When ScBP2 (Amm2) is calculated with PBEsol, the formation energy is -0.44 eV per atom.
When a sheet of ZnAl2S4 is calculated with PBE+D3(BJ) (remark: doubtful), the WF is 6.62 eV.
When Pb2AsI (Amm2) is calculated with rev-vdW-DF2, the longest Pb–X distance (X = first-shell neighbor) is 3.355 Å.
When Zr2Hf5N7 (C2/m) is calculated with PET-OMAD-S (machine-learned potential), the softest optical mode frequency at q = 0 (negative if unstable) is 112.0 cm-1.
When NiPtCoFe (Pmmm) is calculated with PET-OMat-S (machine-learned potential), the formation energy is -0.15 eV per atom.
We ran PET-MAD-S 1.6 (machine-learned potential) on Ba3Sn2Te7 (I4/mmm) and found that its softest optical mode frequency at q = 0 (negative if unstable) is -31.79 cm-1.
We ran TPSS on ordered Zr0.25Ti0.75O2 (Pmmm) and found that its computed band gap Eg is 2.05 eV.
When NbSnS4 (P3m1) is calculated with SevenNet-l3i5 (machine-learned potential) (remark: doubtful: it includes the strain energy of another functional's geometry), the formation energy is -0.62 eV per atom.
We ran PBE+D3(BJ) on Fe4AsPCl2 (P4mm) (no spin) and found that its lattice parameter a is 3.600 Å, its c-axis lattice parameter is 19.97 Å, its volumetric mass density is 5.134 g/cc and its average nearest-neighbour interatomic distance is 2.191 Å.
When Fe2CoPdNi4 (C2/m) (-1.5% uniaxial strain along [010]) is calculated with PBE, the mean atomic volume is 11.7 A^3/atom.
We ran r²SCAN on MnCrPGe (P3m1) (remark: not the ground state) and found that its total magnetic moment per atom is 0.68 μB/atom.
We ran PET-OMAD-S (machine-learned potential) on K2NiF4-type MoSr2O4 ((001) in-plane biaxial strain of +3%, no out-of-plane cell relaxation) and found that its E(ε) − E(0) is 25.18 meV atom⁻¹ and its mean in-plane stress (negative in compression) is 8.808 GPa.
We ran PBE on PbSnGe2 (Pmm2) and found that its DOS near EF (about ±0.2 eV) is 0.188 states/eV per atom and its average vF is 5.695 10⁵ m/s.
We ran PBEsol on CsKFCl (P4/mmm) and found that its softest optical mode frequency at q = 0 (negative if unstable) is -108.0 cm-1.
We ran SevenNet-l3i5 (machine-learned potential) on Al3PAs2 (P3m1) and found that its formation energy is -0.55 eV per atom.
When ZnO (P6_3/mmc) is calculated with PBE+D3(BJ), the volumetric mass density is 4.833 g/cc, the average nearest-neighbour interatomic distance is 1.888 Å, the lattice parameter a is 3.269 Å and the min. NN distance for Zn is 1.888 Å. As measured, ZnO (zincite, P63mc) has a density of 5.6 g/cm³ (synthetic).
When CsCl-type RuZr (at 4 GPa) is calculated with PBEsol, the lattice parameter a is 3.212 Å, the volumetric mass density is 9.639 g/cc, the average nearest-neighbour interatomic distance is 2.781 Å, the shortest Ru–neighbor distance in the first coordination shell is 2.781 Å, the longest Ru–X distance (X = first-shell neighbor) is 2.781 Å and the volume change is -1.899 %. When RuZr (Pm-3m) at ambient pressure is measured, a = 3.253 Å (diffraction).
When ordered Mg0.4Zn0.6O (Imm2) (+0.5% biaxial strain parallel to (001)) is calculated with rigid-ion Morse (force field), the mean atomic volume is 11.9 A^3/atom.
We ran HSE06 on PbBr2 (Cmce) (-0.5% biaxial strain in the (001) plane) and found that its computed direct band gap is 3.297 eV. Measurements on unstrained PbBr2 (Pnma) find a band gap of 4.1 eV (8 K, two-photon excitation spectroscopy).
When AuAgTe (Cmcm) is calculated with PW91 (remark: doubtful: it includes the strain energy of another functional's geometry), the formation energy is 0.04 eV per atom.
When Ta2HfW2C5 (C2/m) is calculated with r²SCAN, the avg. NN distance at the Hf site (6 neighbors) is 2.255 Å.
We ran PBEsol on CsCl-type InRh and found that its formation energy is -0.43 eV per atom.
When PdCo2RuSi8 (Pmmm) is calculated with PBEsol, the lattice parameter a is 3.769 Å, the b lattice parameter is 5.831 Å, the c-axis lattice parameter is 7.522 Å, the volumetric mass density is 5.525 g/cc, the average nearest-neighbour interatomic distance is 2.322 Å and the shortest Si–neighbor distance in the first coordination shell is 2.278 Å.
We ran r²SCAN on GaMnS2I (P2/m) and found that its mh* (harmonic average over directions) is 0.508 m₀ and its maximum local spin moment is 4.338 μ_B.
When MoSSe (P-6m2) is calculated with HSE06, the computed direct band gap is 1.363 eV.
When rock-salt AgBr (-0.5% biaxial strain parallel to (111)) is calculated with AM05, the softest optical mode frequency at q = 0 (negative if unstable) is 83.48 cm-1.
When ordered CdS0.5Se0.5 (Pmc2_1) is calculated with PBE+D3(BJ), the mean atomic volume is 27.3 A^3/atom.
When Mg3HgS2Se2 (P3m1) is calculated with HSE06@PBE, the computed direct band gap is 2.099 eV.
When HfZrCN (P4/mmm) is calculated with PBE, the DOS near EF (about ±0.2 eV) is 0.232 states/eV per atom and the average vF is 8.638 10⁵ m/s.
We ran PBE on TaScO4 (Cmmm) (remark: without LO-TO splitting) and found that its highest optical phonon frequency at Γ is 791 cm-1.
We ran HSE06@PBE on CdPSe3 (R-3) (+2% biaxial strain parallel to (0001)) and found that its computed band gap Eg is 1.82 eV. Measurements on unstrained CdPSe3 (rhombohedral, R-3) find a band gap of 2.28 eV.
When NiCoB (Fmmm) is calculated with PBE, the DOS near EF (about ±0.2 eV) is 0.803 states/eV per atom, the spin polarization around the Fermi energy is -19.64 % and the maximum local spin moment is 0.631 μ_B.